Simulation summary

We ran PBEsol on InGa$_2$N$_3$ (space group P3m1, #156) (+3% biaxial strain in the (0001) plane) and found that its lattice strain perpendicular to the (0001) planes is -1.673 %. When CdCuAl$_4$O$_8$ (space group F$\bar{4}$3m, #216) (+2% biaxial strain in the (001) plane, other dimensions held) is calculated with PBE, the average nearest-neighbor distance ⟨d$_{NN}$⟩ is 1.972 Å, the shortest bond length from Cu to its first coordination sphere is 2.061 Å and the longest Cu–neighbour distance in the first coordination sphere is 2.061 Å. We ran HSE06 on CrTi$_3$ZrN$_5$ (space group I4mm, #107) (-1.6% biaxial strain in the (001) plane) and found that its net spin moment is 0.18 μ_B/atom. When ordered AlAs$_{0.5}$Sb$_{0.5}$ (space group R3m, #160) is calculated with r2SCAN (remark: without LO-TO splitting), the highest optical phonon frequency at Γ is 365 cm⁻¹. In experiments on SrZn2P2 (P-3m1), the band gap is 1.7 eV (powder, diffuse reflectance). We ran revPBE on SrZn$_2$P$_2$ (space group P$\bar{3}$m1, #164) and found that its calculated band gap is 0.89 eV. When Ge3Si5 (space group Pmm2) (+3% biaxial strain in the (001) plane) is calculated with r2SCAN, the calculated band gap is 0.15 eV. We ran PET-MAD-S 1.6 (machine-learned potential) on ordered In$_{0.5}$Al$_{0.5}$P$_{0.75}$As$_{0.25}$ (space group Pmm2, #25) and found that its volume is 23.6 Å^3/atom. Experiment gives GaSb (P63mc) a band gap of 0.84 eV (nanostructure, monochromated valence EELS onset). We ran HSE06 on 2H-gallium antimonide and found that its calculated smallest direct gap is 0.466 eV. When K$_2$Na$_2$H$_4$SeS$_3$ (space group Cm, #8) is calculated with LAK, the electron band mass is 0.38 m_e. We ran r2SCAN on InGaN2 (space group P4/mmm) (remark: doubtful) and found that its DOS near E$_F$ (about ±0.2 eV) is 0.060 states/eV per atom. We ran PBE on NaYC2O6 (space group C2) (-0.8% uniaxial strain along [100]) and found that its a-axis length is 6.941 Å, its b-axis length is 5.103 Å, its c-axis length is 7.524 Å, its density ρ is 3.098 g/cm³, its average nearest-neighbor distance ⟨d$_{NN}$⟩ is 1.507 Å and its shortest bond length from Na to its first coordination sphere is 2.395 Å. When Co$_2$NiIn (space group I4/mmm, #139) is calculated with PBEsol, the ΔH$_f$ is 0.13 eV atom⁻¹.